First-principles data

cubic perovskite AlYO3 in Pm-3m / r²SCAN / volume per atom: 10.0 A^3/atom [measured: AlYO3 (P63/mmc): volume = 12.34 Å³/atom (diffraction)]